How well do first-principles methods describe Ga2RhC4O4Cl7 (P-1)?

Volume: calculated: r2SCAN+rVV10 21.89 Å³/atom | measured: 22.90 Å³/atom (diffraction)